Within HSE, BaS2 in Immm (+3.6% biaxial strain in the (010) plane) is found to have a calculated band-gap energy of 2.06 eV. Measurements on BaS2 (C2/c) find a band gap of 2.72 eV (nanostructure, diffuse reflectance). monoclinic Mg2Sn2Se3Te in Cm was studied in r²SCAN, where its conduction-band effective mass equals 0.28 m_e. CaFeOS in P21 (+2.4% biaxial strain in the (100) plane) was studied in PBEsol+SOC, where its magnetization M equals 0.00 μB per atom. Within RPA@PBEsol, trigonal TiPtTe4 in P-3m1 (remark: doubtful: it includes the strain energy of another functional's geometry) is found to have a formation enthalpy of -0.58 eV atom⁻¹. pyrite-type MgO2 (under biaxial strain of -4.5% in the (001) plane) was studied in GAM, where its calculated Eg (direct) equals 4.388 eV. As measured, MgO2 (Pa-3) has an optical gap of 4.41 eV (nanostructure, UV-Vis absorption). Within GGA-PBEsol, tetragonal Hf2Mo in P4/mmm (using the Ta2Mo cell parameters) is found to have a density of states within about 0.2 eV of the Fermi energy of 1.329 states/eV per atom, a Drude plasma energy ħω_p averaged over directions of 6.090 eV, an intraband plasma energy for polarisation parallel to the basal plane of 6.634 eV, an intraband plasma frequency ωp (E ∥ c) of 4.819 eV, a product of resistivity and electron mean free path, averaged over directions of 5.719 10⁻¹⁶ Ω m² and a ρ0λ within the basal plane of 4.813 10⁻¹⁶ Ω m². Within HSE, tetragonal Ga3Al2N2Sb3 in I-4m2 is found to have a calculated band-gap energy of 0.00 eV. pyrite-type SiN2 (uniaxial [111] strain of -2%) was studied in r2SCAN+D3(BJ) (remark: without LO-TO splitting), where its highest optical phonon frequency at Γ equals 1066 cm^-1. Within r²SCAN, tetragonal W2Cu3Zn in P4/mmm (using the W2Ir3Zn cell parameters) is found to have a room-temperature resistivity of 18.9 μΩ cm. Within AK13, rhombohedral Ga4AlP2As3 in R3m (under biaxial strain of +3% in the (0001) plane) is found to have a calculated band-gap energy of 1.43 eV. Within r²SCAN, monoclinic Li2HgSiS3Se in Cm is found to have a mean atomic volume of 21.4 Å³ per atom. Within r²SCAN, PbTiO3 in R3m is found to have a calculated density of 8.025 g/cc, a mean nearest-neighbour (NN) spacing of 1.984 Å, an a-axis lattice constant of 5.589 Å, a c-axis length of 6.955 Å and an average nearest-neighbor distance at the 6-coordinate Ti site of 2.000 Å. Measurements on PbTiO3 (tetragonal, P4mm) find a density of 7.94 g/cm³ (calculated from crystal structure). Within r2SCAN+SOC, trigonal TaV3Ge2C2 in P3m1 is found to have a density of states within about 0.2 eV of the Fermi energy of 0.510 states/eV per atom. rhombohedral Bi2As2STe5 in R3m (using the Bi2Sb2STe5 cell parameters) was studied in r2SCAN+SOC (remark: doubtful: the gap is so narrow that the bands may be crossed or inverted), where its calculated band-gap energy equals 0.06 eV. Within r2SCAN+rVV10, rhombohedral CaTlSCl in R3m is found to have a lowest zone-centre optic mode frequency (negative when imaginary) of 61.93 cm^-1. Within GGA-PBEsol, tetragonal ordered CdSe0.5Te0.5 in I-42d is found to have a calculated band-gap energy of 0.50 eV.